Simulation summary

- ZnSnN2 (P3m1): revPBE+D3(BJ) lowest zone-centre optic mode frequency (negative when imaginary) 92.62 1/cm
- LiNbO3-type ZnSnO3 (R3c), +1% uniaxial strain along [11-20]: MACE-MPA-0 (machine-learned potential) volume 11.7 Å³ per atom
- Zn4WO7 (F-43m): LDA E_f -1.90 eV/atom
- NaIn (C2/m): PBE calculated band gap 0.00 eV
- MnFePd3Ni3 (Pmmm), uniaxially strained by +2.4% along [010]: LDA magnetic moment 1.19 Bohr magnetons per atom
- WRe3O12 (Pmm2): r2SCAN+rVV10 E_f -1.78 eV/atom
- CuFe3O2F6 (P21/c): PBE+U lattice parameter a 5.589 Å, lattice constant b 4.787 Å, unit-cell parameter c 10.75 Å, angle β between the conventional lattice vectors a and c 97.20 degrees
- NbMoSi (P-62m): PET-OMat-S (machine-learned potential) elastic stiffness coefficient c44 128.6 GPa, polycrystalline Poisson's ratio ν (Hill average) 0.272, polycrystalline P-wave velocity 6.816 km/s, polycrystalline transverse sound velocity 3.815 km/s, Debye temperature (elastic) 506.1 K
- MoCoSi2 (P4/mmm): PBEsol calculated band gap 0.00 eV
- Ge2SbGaTe5 (P3m1), P3m1-type order, 10% pairs of dissimilar atoms: rVV10 volume 30.2 Å³ per atom
- HfSSe (R3m), +2% uniaxial strain along [1-100]: PBE effective mass of electrons 0.27 m_e
- InMnBr3 (R3m): LAK (remark: not the ground state) maximum spin magnetic moment on a single atom 4.534 Bohr magnetons
- SiO2 (P6422), +4.5% uniaxial strain along [1-100], other dimensions held: GLLB-SC effective mass of electrons 0.56 m_e [experiment: SiO2 (amorphous): electron mass 0.5 m_e (film, tunnelling effective mass, thermally grown thin oxide, Fowler-Nordheim tunnelling)]
- Se (P3121), ε_biax = +4.5% in the (0001) plane, all other strains zero: HSE06@PBE calculated min. direct gap 1.399 eV [experiment: unstrained Se (P3221): smallest direct gap 1.95 eV (at an unstated temperature)]
- AgCuAu2Sn2 (Immm), -1% equibiaxial strain in (010): PBE longest Sn bond length in the first coordination shell 3.113 Å, ε_⊥ (normal to the (010) plane) 1.289 %
- PbZrO3 (Amm2), uniaxially strained by +2% along [010]: PBE effective mass of electrons 0.36 m_e
- Co2ZrWO8 (Amm2): PBE (remark: not the ground state) lattice parameter a 6.642 Å, lattice constant b 5.952 Å, unit-cell parameter c 8.548 Å, D_calc 5.120 g/cc, mean nearest-neighbour (NN) spacing 1.834 Å
- Ge2BiSb3Te8 (R3m), +0.75% equibiaxial strain in (0001): rev-vdW-DF2 volume 31.7 Å³ per atom
- thortveitite-type In2Si2O7, +2% equibiaxial strain in (001): mBJ effective mass of electrons 0.44 m_e
- PbCaHf2O6 (P4/mmm), external pressure of 1.5 GPa: PBEsol directionally averaged hole effective mass (harmonic mean) 0.514 m_e
- VWN2 (Imm2), +2.4% strain along the [001] axis, no transverse cell relaxation: PBE DOS near E_F (about ±0.2 eV) 0.551 states/eV per atom, average Fermi velocity 3.636 10⁵ m/s, strain energy 10.43 meV/atom, σ_uniaxial (tensile > 0) 14.44 GPa
- MgCu3O4 (P3m1): LDA E_f -1.23 eV/atom
- ordered Hf0.75Zr0.25SSe (P3m1), ε_biax = +2.4% in the (0001) plane, all other strains zero: HSE06@PBE calculated min. direct gap 1.646 eV
- ordered BiOI0.5Cl0.5 (Pmn21): MACE-MPA-0+D3(BJ) (machine-learned potential) (remark: without LO-TO splitting) highest optical phonon frequency at Γ 482 1/cm